With GGA-PBEsol, we obtain for Si3GeSn2 (space group Cm) a lattice constant a of 13.70 Å, a lattice constant b of 4.070 Å, a lattice constant c of 5.850 Å, a density of 4.436 g/cm³, a mean distance to the nearest neighbour of 2.447 Å and a β of the conventional cell of 115.2 °.
With rev-vdW-DF2, we obtain for an ultrathin sheet of GeSb2Se4 (parallel-stacked bilayer with Se directly above non-interfacial Se) a lattice constant a of 4.005 Å, a mean distance to the nearest neighbour of 2.788 Å, a height between the outermost atoms of 23.57 Å and a spacing of the two layers' centres of 13.11 Å.
With PBE+D3(BJ), we obtain for an ultrathin sheet of MnBi2Te4 (2L, parallel orientation, Te eclipsing Te) a lattice constant a of 4.256 Å, a mean distance to the nearest neighbour of 2.967 Å, a height between the outermost atoms of 25.45 Å and a spacing of the two layers' centres of 14.59 Å.
Calculations on a sheet of PtSSe (two layers, turned 180°, Se over Pt) with PBE+D3(BJ) yield a lattice constant a of 3.630 Å, a mean distance to the nearest neighbour of 2.444 Å, a height between the outermost atoms of 7.795 Å and a spacing of the two layers' centres of 5.235 Å.
Calculations on Ag4TiS4 (space group I-42m) with GGA-PBEsol yield a lattice constant a of 5.900 Å, a lattice constant c of 10.83 Å, a density of 5.355 g/cm³, a mean distance to the nearest neighbour of 2.398 Å and a mean distance from S to its 5 nearest neighbours of 2.467 Å.
With PBE+D3(BJ), we obtain for an ultrathin sheet of BiSbTe3 (2L, parallel orientation, Te eclipsing Te) a lattice constant a of 4.289 Å, a mean distance to the nearest neighbour of 3.052 Å, a height between the outermost atoms of 18.72 Å and a spacing of the two layers' centres of 11.22 Å.
Calculations on BiRuO3 (space group R3c) with GGA-PBEsol yield a lattice constant a of 5.735 Å, a lattice constant c of 12.41 Å, a density of 10.09 g/cm³, a mean distance to the nearest neighbour of 2.098 Å and a mean distance from Ru to its 6 nearest neighbours of 2.043 Å.
With GGA-PBEsol, we obtain for PdNiGeSi (space group Pm) a lattice constant a of 5.471 Å, a lattice constant b of 3.393 Å, a lattice constant c of 5.952 Å, a density of 7.990 g/cm³, a mean distance to the nearest neighbour of 2.353 Å and a β of the conventional cell of 90.03 °.
Calculations on Cu4TiS4 (space group I-42m) with GGA-PBE yield a lattice constant a of 5.466 Å, a lattice constant c of 10.68 Å, a density of 4.478 g/cm³, a mean distance to the nearest neighbour of 2.326 Å and a mean distance from Cu to its 4 nearest neighbours of 2.350 Å.
Calculations on an ultrathin sheet of ScSbSe2Te with PBE+D3(BJ) yield a lattice constant a of 3.990 Å, a mean distance to the nearest neighbour of 2.805 Å and a height between the outermost atoms of 6.773 Å.
In experiments on YScO3 (perovskite, Pnma), the density is 4.931 g/cm³ (from unit-cell volume). With GGA-PBE, we obtain for YScO3 (space group P6_3/mmc) a lattice constant a of 3.582 Å, a lattice constant c of 12.39 Å, a density of 4.388 g/cm³, a mean distance to the nearest neighbour of 2.119 Å and a mean distance from Y to its 6 nearest neighbours of 2.306 Å.
Calculations on an ultrathin sheet of MoSeTe (bilayer, 180° twist, Te on top of Mo) with PBE+D3(BJ) yield a lattice constant a of 3.383 Å, a mean distance to the nearest neighbour of 2.595 Å, a height between the outermost atoms of 10.10 Å and a spacing of the two layers' centres of 6.603 Å.
With PBE+D3(BJ), we obtain for an ultrathin sheet of NbSe2 (180°-twisted bilayer, Se-on-Se stacking) a lattice constant a of 3.424 Å, a mean distance to the nearest neighbour of 2.594 Å, a height between the outermost atoms of 10.12 Å and a spacing of the two layers' centres of 6.744 Å.
Calculations on Cd2AsCl (space group P3m1) with GGA-PBEsol yield a lattice constant a of 4.433 Å, a lattice constant c of 6.738 Å, a density of 4.853 g/cm³, a mean distance to the nearest neighbour of 2.605 Å and a mean distance from As to its 4 nearest neighbours of 2.561 Å.
Calculations on Zn2SSe (space group Pmc21) with GGA-PBE yield a lattice constant a of 3.942 Å, a lattice constant b of 6.830 Å, a lattice constant c of 6.469 Å, a density of 4.610 g/cm³, a mean distance to the nearest neighbour of 2.389 Å and a mean distance from Zn to its 4 nearest neighbours of 2.419 Å.
Calculations on Ti2CoCu (space group P4/nmm) with GGA-PBE yield a lattice constant a of 3.053 Å, a lattice constant c of 12.01 Å, a density of 6.475 g/cm³, a mean distance to the nearest neighbour of 2.565 Å and a mean distance from Co to its 14 nearest neighbours of 2.762 Å.
With r²SCAN+D3(BJ), we obtain for an ultrathin sheet of SnSe2 (180°-twisted bilayer, Se-on-Se stacking) a lattice constant a of 3.817 Å, a mean distance to the nearest neighbour of 2.711 Å, a height between the outermost atoms of 10.19 Å and a spacing of the two layers' centres of 7.033 Å.
With rev-vdW-DF2, we obtain for an ultrathin sheet of GeSb2STe3 (bilayer, 180° twist, Te on top of Sb) a lattice constant a of 4.156 Å, a mean distance to the nearest neighbour of 2.911 Å, a height between the outermost atoms of 24.41 Å and a spacing of the two layers' centres of 13.76 Å.
Calculations on La2Bi (space group I4/mmm) with GGA-PBEsol yield a lattice constant a of 4.626 Å, a lattice constant c of 18.33 Å, a density of 8.240 g/cm³, a mean distance to the nearest neighbour of 3.323 Å and a mean distance from La to its 5 nearest neighbours of 3.329 Å.
Calculations on an ultrathin sheet of MoSe2 (bilayer, 180° twist, Se on top of Mo) with PBE+D3(BJ) yield a lattice constant a of 3.277 Å, a mean distance to the nearest neighbour of 2.527 Å, a height between the outermost atoms of 9.730 Å and a spacing of the two layers' centres of 6.379 Å.
With rev-vdW-DF2, we obtain for a sheet of PtTe (two layers, turned 180°, Te over Te) a lattice constant a of 4.011 Å, a mean distance to the nearest neighbour of 2.635 Å, a height between the outermost atoms of 11.20 Å and a spacing of the two layers' centres of 7.229 Å.
With PBE+D3(BJ), we obtain for an ultrathin sheet of HfSTe (180°-twisted bilayer, Te-on-Te stacking) a lattice constant a of 3.748 Å, a mean distance to the nearest neighbour of 2.653 Å, a height between the outermost atoms of 9.558 Å and a spacing of the two layers' centres of 6.325 Å.
Calculations on a sheet of GeBi2Te4 (two layers, turned 180°, Te over Bi) with rev-vdW-DF2 yield a lattice constant a of 4.316 Å, a mean distance to the nearest neighbour of 3.033 Å, a height between the outermost atoms of 25.56 Å and a spacing of the two layers' centres of 14.25 Å.
Calculations on an ultrathin sheet of NbS2 (2L, θ = 180°, S-over-hollow registry) with PBE+D3(BJ) yield a lattice constant a of 3.304 Å, a mean distance to the nearest neighbour of 2.466 Å, a height between the outermost atoms of 8.951 Å and a spacing of the two layers' centres of 5.810 Å.
Calculations on an ultrathin sheet of Tl2O (180°-twisted bilayer, Tl-on-Tl stacking) with r²SCAN yield a lattice constant a of 3.524 Å, a mean distance to the nearest neighbour of 2.540 Å, a height between the outermost atoms of 10.30 Å and a spacing of the two layers' centres of 7.260 Å.
Calculations on an ultrathin sheet of ZrSeTe (180°-twisted bilayer, Se-on-Se stacking) with PBE+D3(BJ) yield a lattice constant a of 3.819 Å, a mean distance to the nearest neighbour of 2.754 Å, a height between the outermost atoms of 9.933 Å and a spacing of the two layers' centres of 6.516 Å.
With PBE+D3(BJ), we obtain for an ultrathin sheet of Sb2SeTe2 (parallel-stacked bilayer, Se on top of Te) a lattice constant a of 4.156 Å, a mean distance to the nearest neighbour of 2.947 Å, a height between the outermost atoms of 18.14 Å and a spacing of the two layers' centres of 10.85 Å.
With rev-vdW-DF2, we obtain for WTeSe (space group P6_3mc) a lattice constant a of 3.423 Å, a lattice constant c of 13.58 Å, a density of 9.408 g/cm³, a mean distance to the nearest neighbour of 2.617 Å and a mean distance from W to its 6 nearest neighbours of 2.647 Å.
As measured, Sc2In (P63/mmc) has a = 5.05, c = 6.3 Å (powder). With GGA-PBE, we obtain for Sc2In (space group P6_3/mmc) a lattice constant a of 5.048 Å, a lattice constant c of 6.280 Å, a density of 4.905 g/cm³, a mean distance to the nearest neighbour of 2.990 Å and a mean distance from Sc to its 11 nearest neighbours of 3.226 Å.
Calculations on Mo4S4Se3Te (space group Pm) with r²SCAN+D3(BJ) yield a lattice constant a of 5.635 Å, a lattice constant b of 3.261 Å, a lattice constant c of 12.88 Å, a density of 6.150 g/cm³, a mean distance to the nearest neighbour of 2.459 Å and a β of the conventional cell of 90.41 °.
Calculations on La3Sc (space group Imm2) with r²SCAN yield a lattice constant a of 3.725 Å, a lattice constant b of 11.76 Å, a lattice constant c of 6.278 Å, a density of 5.575 g/cm³, a mean distance to the nearest neighbour of 3.487 Å and a mean distance from Sc to its 12 nearest neighbours of 3.627 Å.
Experiment gives WO3 (P4/nmm) a = 5.25, c = 3.915 Å (α (tetragonal), phase stable 720 to 900 C). Experiment gives WO3 (P21/c) a density of 7.29 g/cm³ (298 K). Calculations on tetragonal WO3 (space group P4/nmm) with r²SCAN yield a lattice constant a of 5.300 Å, a lattice constant c of 3.969 Å, a density of 6.904 g/cm³, a mean distance to the nearest neighbour of 1.817 Å and a mean distance from W to its 5 nearest neighbours of 1.863 Å.